Computed values

1. (100)-oriented orthorhombic nickel germanide surface (Pnma, no. 62), t_film = 7.9 Å: LDA mean NN distance 2.322 angstrom, film thickness t from the outermost nuclear positions 7.063 angstrom, shortest interatomic distance 2.287 angstrom
2. TiNbRu4Al2 (R-3m, no. 166): PBE bulk modulus 219 GPa
3. CdI2-type hafnium diselenide, 2D slab, 2-layer stack: LDA energy of cleavage 0.24 J m-2
4. InSc3Al2N6 (P3m1, no. 156): PBE lattice constant a 3.426 angstrom, lattice constant c 15.91 angstrom
5. Ga2Al4PAs5 (P3m1): PBEsol formation energy per atom -0.41 eV per atom
6. Ca4ZnO5 (I4/m), (110) surface, 21.1 Å film: RPBE VBM depth below vacuum 3.03 eV
7. A15 Ti3Ir (Pm-3n), Ni substituting for Ir, 1 in 8: PBEsol mean density of states in a window of roughly ±0.4 eV centred on EF 1.328 states/eV per atom
8. (100)-oriented zirconia surface (P42/nmc, no. 137), t_film = 9.0 Å: PBEsol VBM depth below vacuum 5.16 eV
9. Ag3In, (111) thin film, ca. 10 Å thick: PBE lattice constant a 5.990 angstrom, mean NN distance 2.967 angstrom, thickness excluding van der Waals radii 7.891 angstrom
10. LiVF3 (R3c, no. 161), vanadium-site Ti (Ti_V), 25% Ti doping: WC total magnetic moment per cell 11 Bohr magnetons, largest single-site spin moment (m_max) 2.603 Bohr magnetons
11. (11-20)-oriented ordered Ga0.75Al0.25N surface (P3m1, no. 156), t_film = 6.4 Å: HSE06@PBE calculated energy gap 3.16 eV [observed: Ga0.75Al0.25N (alloy, P63mc): band gap 3.95 eV (film, 106 nm, 300 K, spectroscopic ellipsometry)]
12. WN (P63mc), (10-10) surface, 5.0 Å film: RPBE calculated energy gap 0.00 eV
13. Hf2PtCu, (110) thin film, thickness ≈ 9 Å, Mn substituted for the outermost Cu: PBE mean NN distance 2.667 angstrom, thickness excluding van der Waals radii 7.013 angstrom, distance from a substituted site to the nearest host atom in the film 2.513 angstrom
14. Sc3InN4 (I4/mmm), (100) surface, 9.0 Å film: AM05 electron affinity (EA) 2.50 eV
15. NbWMoSi6 (Fmm2, no. 42), neutral Si vacancy (VSi) (next to 1 Mo, 3 Nb, 5 Si and 1 W), 27 atoms per supercell, pure elements as reference: PBE (remark: doubtful: it includes the strain energy of another functional's geometry) E_form 2.87 eV
16. KMgNiO6I (P312), (11-20) surface, 10.4 Å film: HSE06 electron affinity (EA) 5.22 eV
17. InAlCO (P3m1, no. 156): PBEsol (remark: without LO-TO splitting) highest optical phonon frequency at Γ 621 cm-1
18. ordered Rb0.5K0.5WO3 (Fm-3m, no. 225): r2SCAN+rVV10 mean density of states in a window of roughly ±0.4 eV centred on EF 0.201 states/eV per atom
19. (110)-oriented Fe2CoCu surface (Pmmm, no. 47), t_film = 4.2 Å: SevenNet-l3i5 (machine-learned potential) E_surf 1.67 J m-2
20. HfGeZrTiO8 (Pm): optB88-vdW (remark: doubtful: it includes the strain energy of another functional's geometry) mixing energy relative to Hf2ZrTiO8 and Ge2ZrTiO8 in the P2/m structure 8.759 meV per atom
21. MgScSe2I (I-4m2, no. 119): PBEsol Debye temperature from elastic constants 191.4 K
22. NiPt3GeSi3 (Pm, no. 6): PBE formation energy per atom -0.57 eV per atom
23. Pd2NiIr5Si8 (Cm): PBEsol mass density 10.84 g/cm^3, mean NN distance 2.367 angstrom, lattice constant a 10.81 angstrom, length of lattice vector b 6.786 angstrom, lattice constant c 8.117 angstrom, lattice parameter β (conventional cell) 131.5 °
24. (100)-oriented tungsten digermanide surface (I4/mmm, no. 139), t_film = 8.4 Å: r2SCAN+rVV10 calculated energy gap 0.00 eV